- cubic Sr3WO6 (space group Fm-3m, No. 225): HSE06@PBE computed direct band gap 4.623 eV
- orthorhombic La4NiO8 (space group Cmmm, No. 65): vdW-DF2 computed direct band gap 0.871 eV
- monoclinic HgCd5Se3Te3 (space group Pm, No. 6): HSE12s computed direct band gap 0.852 eV
- tetragonal CdInGaGeN4 (space group I-4, No. 82): SOGGA11-X computed direct band gap 3.563 eV
- trigonal ordered Hg0.375Zn0.625S0.75Te0.25 (space group P3m1, No. 156), -1% uniaxial strain along [0001]: revPBE0 computed direct band gap 1.364 eV, energy relative to the unstrained structure 0.688 meV per atom, σ_uniaxial (tensile > 0) -0.894 GPa
- triclinic ordered Sr5N2Se0.5S1.5 (space group P1, No. 1), -1% biaxial strain in the (010) plane: HSE03 computed direct band gap 1.565 eV, harmonic mean of the directional hole effective masses 1.912 m0, energy relative to the unstrained structure 1.718 meV per atom, average of the two in-plane principal stresses (tension taken as positive) -1.098 GPa
- delafossite CuGaO2 (space group R-3m), +2.25% shear strain between [1-100] and [0001]: evGW0@PBEsol computed direct band gap 3.379 eV; vs expt.: unstrained CuGaO2 (Pna21): band gap 1.47 eV (powder, diffuse reflectance absorption edge)
- C4H4I2HgN2 (space group C2/c): HSE06+D3(BJ) computed direct band gap 2.474 eV